First-principles data

compound & symmetry & system & method & remark & calculated bandgap energy [eV] & expt. \\
\hline
WMoS4 & - & sheet & r²SCAN & - & 1.75 & - \\
AuAlTeSe & Pmm2 & at 8 GPa & PBE+D3(BJ) & - & 0.00 & - \\
WSeTe & P-3m1 & - & PBE+D3(BJ) & - & 0.53 & - \\
Ga$_4$PSb$_3$ & P-43m & - & PBE & - & 0.00 & - \\
SnPt$_2$S$_6$ & P-31m & +2% biaxial strain in (0001), no Poisson relaxation & LDA & - & 0.73 & - \\
GeSnO$_4$ & P-4m2 & - & GW (G0W0@PBE) & - & 1.61 & - \\
Pb8SSe7 & Amm2 & - & r2SCAN+rVV10 & - & 0.54 & - \\
Ru4Co & P-3m1 & on the lattice of Ru4Ir & PBE & - & 0.00 & - \\
Cd$_2$ZnTe$_3$ & Imm2 & under biaxial strain of -1% in the (010) plane & HSE06@PBE & - & 1.59 & - \\
HfTiGe$_2$ & P2$_1$/m & lattice parameters set to HfTiSi$_2$ values & PBEsol+D3(BJ) & - & 0.00 & - \\
CdHgZnTe$_3$ & P1 & Cm ordering, 71% unlike pairs & BLYP & doubtful: the gap is so narrow that the bands may be crossed or inverted & 0.11 & - \\
PbV$_2$P$_4$O$_{14}$ & P-1 & - & PBEsol+U & - & 1.54 & - \\
Pd$_2$SeTe & - & freestanding sheet & optB88-vdW & - & 0.00 & - \\
Ta$_2$W$_3$CN$_4$ & Cm & - & PBE+rVV10L & - & 0.00 & - \\
Cr$_3$MnGaSn & P4mm & - & r²SCAN & - & 0.00 & - \\
Ga$_2$PAs & P3m1 & - & RPBE & - & 0.82 & Ga2PAs (alloy, F-43m): band gap 2.0 eV (300 K) \\
TaNb$_5$N$_6$ & Pmm2 & [100] axis strained uniaxially by -1% & PBE & - & 0.00 & - \\
HfZr3O8 & C2/c & - & PBE & - & 4.15 & - \\
3C-SiC & F-43m & at 5 GPa & GW (G0W0@PBE) & - & 2.22 & SiC (3C, F-43m) at ambient pressure: band gap 2.36 eV (298 K) \\
Cu3AgBr4 & P-43m & +1% biaxial strain in the (001) plane & LDA & - & 0.22 & - \\
R-phase BiFeO$_3$ & - & 5 GPa & LDA+U & - & 2.16 & - \\
VSnS$_4$ & - & freestanding sheet, ε$_{biax}$ = +1.5% in plane & PBEsol & - & 0.00 & - \\
monoclinic WO$_3$ & P2$_1$/c & under biaxial strain of +1% in the (001) plane & LDA & - & 1.14 & unstrained WO3 (P21/c): band gap 2.62 eV \\
Cs2MnS2 & Ibam & - & PBEsol & - & 1.19 & - \\